Simulation summary

monoclinic H3PtRa (C2/c) by r2SCAN+rVV10 -> modulus of elasticity in shear 12 GPa, elastic modulus (E) 33 GPa
tetragonal LiBO2 (lithium metaborate) (P-4m2) by DFT (r2SCAN) -> average volume per atom 7.0 Å3/atom; vs observed: LiBO2 (P21/c): volume = 9.26 Å³/atom (diffraction)
monoclinic CSY3 (C2/m) by DFT-PBEsol -> net spin moment 0.00 Bohr magnetons per atom
Cs5SnP3 (P21/c), temperature: 300 by DFT (r2SCAN) -> max. principal κL (300 K, BTE, r2SCAN) 0.23 W/(m·K), r2SCAN-BTE orientationally averaged lattice thermal conductivity at 300 K in the isotopically pure limit 0.22 W/(m·K), Γ_4ph/Γ_total of heat-carrying phonons at 300 K (r2SCAN, BTE) 16.0 %, thermal-conductivity-weighted median phonon mean free path at 300 K from r2SCAN BTE calculations 2.4 nm, κ_lat along the a axis at 300 K from the phonon Boltzmann equation in r2SCAN 0.21 W/(m·K), κL along b at 300 K (r2SCAN, phonon BTE) 0.23 W/(m·K)
rhombohedral Al4H3LiO8 (R3m) by r2SCAN, of the electrons alone, at long wavelengths -> Δn 0.057, refraction index 1.694
Ba2PbTiO6 (Fm-3m), (210) surface by DFT (r2SCAN) -> surface energy per unit area 0.98 J/m²
2H-silicon carbide by DFT (r2SCAN) -> absorption length at 30.4 nm (TDDFT) 50.5 nm, absorption length at 58.4 nm (TDDFT) 10.1 nm, 30.4 nm reflectivity calculated with time-dependent DFT 0.78 %, 58.4 nm reflectivity calculated with time-dependent DFT 40.9 %
tetragonal CuLi2TaTe4 (P-42m) by DFT (r2SCAN) -> E_form -0.64 eV/atom